| Formula | Space group | Case | experiment | Method | Remark | Result |
|---|---|---|---|---|---|---|
| CdI2-type SnSe2 | - | 2D sheet, 3-layer | - | PBE+D3(BJ) | - | conduction-band effective mass 0.44 m_0 |
| orthorhombic SnSe | Pnma, no. 62 | 2D sheet, 2-layer | SnSe (orthorhombic (GeS-type, Pnma)): electron affinity 4.03 eV ((100) face, photoemission plus optical absorption) | HSE06@PBE | - | CBM depth below vacuum 3.38 eV |
| rutile VO2 | P4_2/mnm, no. 136 | (100) facet, 6.9 Å slab | - | LDA | doubtful: it includes the strain energy of another functional's geometry | surface energy 1.06 J m⁻² |
| Cd1 Sb4 | P2_1/c, no. 14 | - | - | PBE | - | unit-cell edge length a 6.223 Å; lattice constant b 6.028 Å; unit-cell edge length c 9.052 Å; density 5.864 g/cc; avg. NN distance r_NN 2.877 Å; cell angle beta (conventional cell) 90.60 ° |